{"compound": "alpha-silver aluminate", "method": "mBEEF", "calculated widest gap in the density of states around E_F [eV]": 1.796, "calculated electronic gap between occupied and empty levels [eV]": 1.796, "experiment": "optical gap = 3.6 eV (powder, diffuse reflectance)"}
{"compound": "Mg5Pd4Ni", "space_group": "#123", "system": "Pt substituting for Pd (next to 8 Mg, 1 Ni and 5 Pd), 1 out of 16", "method": "r2SCAN", "substitutional energy [eV]": -0.43}
{"compound": "Ba6PtNi", "space_group": "#163", "system": "(10-10)-oriented surface, 13.2 Å thick film", "method": "r2SCAN", "vacuum work function [eV]": 2.28}
{"compound": "YPdAl5", "space_group": "#123", "system": "neutral interstitial H, 28-atom simulation cell", "method": "PBEsol", "average DOS within approximately ±0.4 eV of the Fermi level [states/eV per atom]": 0.288}
{"compound": "CuBiSF2", "space_group": "#63", "system": "(100)-oriented surface, 5.8 Å thick film", "method": "HSE06", "surface energy γ [J/m^2]": 0.35}
{"compound": "ordered Ge1.5Sn1.5Pb", "space_group": "#5", "method": "r2SCAN", "volume per atom [A^3/atom]": 31.8}
{"compound": "Cs3ReO4", "space_group": "I-42m", "system": "Ba substituting for Cs (site 1 of 2), 1 in 12", "method": "r2SCAN", "M_tot per cell [μB]": 0.999, "maximum atom-resolved spin moment [μB]": 0.373}
{"compound": "V11Ru", "space_group": "#12", "method": "PBEsol", "unit cell dimension a [Å]": 7.254, "length of lattice vector b [Å]": 12.48, "cell parameter along the c axis [Å]": 4.193}